Crystal; Symmetry; Case; Functional; Remark; Result; measured
ZrGeO4 (zirconium orthogermanate); I41/a; (001) face, 10.5-Å-thick slab; optB88-vdW; -; computed bandgap 3.79 eV; -
Be4CuZn; F-43m; -; PBE; -; D(E) averaged from about 0.4 eV below to about 0.4 eV above EF 0.166 states/eV per atom; -
ordered Sn0.5Ge0.5; P63mc; -; PET-OMat-S (machine-learned potential); -; volume per atom 30.1 Å^3/atom; -
3R-niobium disulphide; R3m; 2D slab, 1-layer-thick film; LDA; -; work function φ 6.28 eV; -
CoAgAs4; R-3m; Ge-on-As substitution (Ge_As) (10-fold site), doped with 25% germanium; PBEsol; -; D(E) averaged from about 0.4 eV below to about 0.4 eV above EF 0.489 states/eV per atom; -
ordered Hf0.5Zr0.5O2(100) surface; Pmmn; 7.2-Å-thick slab; PBE; -; "average nearest-neighbor distance 2.023 Å; vertical distance between the film's topmost and bottommost nuclei 5.735 Å; closest atom–atom distance 2.006 Å"; -
ordered Sn0.2Si0.8C; R3m; N-on-C substitution (N_C) (site 5 of 5), 1-in-15 replacement; SevenNet-l3i5 (machine-learned potential); -; ΔE_sub -0.79 eV; -
Sc2Ge2S5; P-3m1; 2D slab, 1-layer-thick film; rev-vdW-DF2; -; CBM depth below vacuum 5.18 eV; -
ordered GeS0.5Se0.5; P21/m; -; HSE06; -; computed bandgap 1.75 eV; GeS0.5Se0.5 (alloy, Pnma): band gap 1.28 eV (optical absorption)
FeB-type lanthanum monosilicide(010) surface; -; 7.9-Å-thick slab; PBEsol; -; D(E) averaged from about 0.2 eV below to about 0.2 eV above EF 0.780 states/eV per atom; -
NiZnSb(110) surface; F-43m; 6.2-Å-thick slab; PBEsol; -; "average nearest-neighbor distance 2.490 Å; vertical distance between the film's topmost and bottommost nuclei 4.371 Å; closest atom–atom distance 2.433 Å"; -
MgSn2SSe2; P-3m1; neutral Sn-on-S antisite (Sn_S), 24-atom simulation cell, with respect to the elemental phases; optB88-vdW; doubtful: it includes the strain energy of another functional's geometry; formation energy E_f 2.87 eV; -
ZrCl3 (zirconium(III) chloride); P63/mcm; neutral interstitial Cl (Cl_i), 24-atom supercell, Cl-rich conditions; rev-vdW-DF2; -; formation energy E_f -0.96 eV; -
Na3Cl2Br; I4/mmm; (110) surface, 8.6 Å film; PBE0@PBE; -; ionization potential (IP) 7.85 eV; -
rutile VO2; P42/mnm; -; PBEsol; -; volume per atom 9.7 Å^3/atom; volume 9.77 Å³/atom (diffraction)
AlBN2; P-4m2; C-on-N substitution (C_N), 1-in-16 replacement; PBEsol; -; "computed largest energy gap near the Fermi level 1.594 eV; computed gap between the highest occupied and lowest unoccupied levels 0.523 eV"; -
CoAg; -; slab model of the (11-20) surface, thickness ~8 Å, Pd replacing the outermost Ag atoms; PBE; -; "D(E) averaged from about 0.2 eV below to about 0.2 eV above EF 1.075 states/eV per atom; spin polarisation of the electronic states near the Fermi level -76.99 %; maximum site-projected spin moment 1.926 μ_B"; -
NbSiAs; -; slab model of the (100) surface, with a thickness of about 10 Å; PBE; -; work function φ 4.44 eV; -
Bi2InSbTe6; -; 2D slab; PBEsol; -; "unit-cell parameter a 4.282 Å; unit cell dimension b 7.354 Å; vertical distance between the top and bottom atoms 7.389 Å"; -
Mg2ZnSiO5; Cmme; -; rigid-ion Morse (force field); -; volume per atom 10.6 Å^3/atom; -
ordered In0.5Ga0.5S0.5Se0.5; P3m1; neutral In-site vacancy (V_In) (next to 1 In and 3 S), simulation box of 48 atoms; LDA; doubtful; "net spin magnetisation per cell 0.000 μ_B; maximum site-projected spin moment 0.000 μ_B"; -
CdAl4; R-3m; neutral Cd-site vacancy (V_Cd), 35-atom supercell, Cd-rich conditions; optB88-vdW; doubtful: it includes the strain energy of another functional's geometry; formation energy E_f -0.51 eV; -
ellisite (Tl3AsS3); R3m; -; PBE; -; "unit-cell parameter a 9.871 Å; lattice parameter c 7.253 Å; volumetric mass density 6.383 g cm⁻³; average nearest-neighbor distance 2.617 Å; average distance from As to its 3 nearest neighbors 2.284 Å"; a = 9.571, c = 6.989 Å (ellisite, hexagonal axes, X-ray diffraction), density 7.04 g/cm³ (ellisite, X-ray density, X-ray diffraction)
ordered SnS0.25Se1.75; Pm; -; r²SCAN+D3(BJ)-ATM; doubtful: the k-points may have missed a band edge, or a crossing of bands; CBM effective mass 0.35 mₑ; -